DFT (PBEsol) run on CrCuSeTe (space group P3m1), +0.8% uniaxial strain along [0001] (remark: doubtful) finished: average lateral strain = -0.311 %
DFT (r2SCAN) run on TaOS (space group Cmmm), at 8 GPa finished: N(E) within ~0.2 eV of E_F = 0.403 states/eV per atom
DFT (PBE) run on TiNb (space group Cmmm, No. 65) finished: cell volume per atom = 18 Å3/atom
SevenNet-0 (machine-learned potential) run on KNbO3 (space group R-3, No. 148) finished: cell volume per atom = 16 Å3/atom; vs measured: KNbO3 (P4mm): volume = 12.98 Å³/atom (diffraction)
DFT (PBEsol) run on Bi3SbSe2Te4, atomically thin sheet finished: a-axis lattice constant = 4.234 angstrom, b = 7.349 angstrom, mean NN distance = 2.962 angstrom, vertical height h between the lowest and highest atoms = 7.350 angstrom, shortest Se–neighbor distance in the first coordination shell = 2.844 angstrom, distance from Se to its farthest first-shell neighbor = 2.872 angstrom
DFT (PBEsol) run on fluorite SiO2 finished: relative energy E_rel (reference: P3221 structure) = 943.3 meV per atom
WC run on L12 TiPt3 (remark: doubtful: the k-mesh, or the interpolation on it, may be too coarse) finished: N(E) within ~0.2 eV of E_F = 0.362 states/eV per atom
DFT (PBEsol) run on InSc3N4 (space group P-6m2, No. 187) finished: calculated energy gap = 1.3 eV
PBE+D4 run on InAlAsSb (space group Pmm2, No. 25), on the lattice of InGaAsSb finished: calculated minimum vertical band gap = 0.161 eV
DFT (PBEsol) run on Rh2O3(II)-type In2O3, -3.6% uniaxial strain along [001], other dimensions held finished: CBM effective mass = 0.15 m_0; vs measured: unstrained In2O3 (Ia-3): electron mass = 0.3 m_e (density-of-states)
DFT (PBE) run on TiTaAl2 (space group Cmmm, No. 65) finished: N(E) within ~0.2 eV of E_F = 0.608 states/eV per atom, Fermi-surface average of v_F = 4.456 10⁵ m/s
DFT (r2SCAN) run on CdHg6Se3Te4 (space group R3m) finished: calculated energy gap = 0.0 eV
DFT (PBE) run on WTiO4 (space group Cmmm, No. 65), -1.2% uniaxial strain along [001] finished: cell volume per atom = 11 Å3/atom
r²SCAN+rVV10 run on Zr2Ti2Hf3Si5 (space group C2, No. 5), at 6 GPa finished: N(E) within ~0.4 eV of E_F = 0.606 states/eV per atom
DFT (PBEsol) run on Ge7C (space group P3m1), +1.6% biaxial strain in the (0001) plane, other dimensions held finished: strain energy = 5.678 meV per atom, average in-plane stress (tensile positive) = 2.883 GPa
r²SCAN+D3(BJ)-ATM run on YSc4N5 (space group I4/m, No. 87) (remark: without LO-TO splitting) finished: ω_max(Γ) = 583 cm^-1